crystal	symmetry	measured	method	static dielectric constant
barite-type SrSO4	-	static permittivity = 11.5	r2SCAN+rVV10	15
Hf2ON2	Immm, #71	-	DFT-r2SCAN	72
Na3AlF6	R3	Na3AlF6 (P21/c): static permittivity = 6 (bulk value)	DFT-r2SCAN	6
KRa2LaO4	Cmmm, #65	-	DFT-r2SCAN	40
KZnAs	P6_3/mmc, #194	-	DFT-r2SCAN	12
LuOBr	P4/nmm, #129	-	DFT-r2SCAN	15
HgBO2	C2, #5	-	DFT-HSE06	8
BaAg2S2	P-3m1, #164	-	DFT-r2SCAN	15
Te6O11Cl2	P2_1, #4	-	DFT-r2SCAN	17
LuAlF6	P42/n	-	DFT-r2SCAN	5
TlInSe2	P63/mmc	-	DFT-r2SCAN	40
RuOsGe2Si	Pbcn, #60	-	r2SCAN+rVV10	56
LuOF	R-3m, #166	-	r2SCAN+rVV10	10
Li3In3W2O12	R3, #146	-	DFT-r2SCAN	24
Na2Li2HfTe4	C2/m	-	DFT-r2SCAN	26
Ba3Ga3Si2AsO14	P321, #150	-	DFT-r2SCAN	11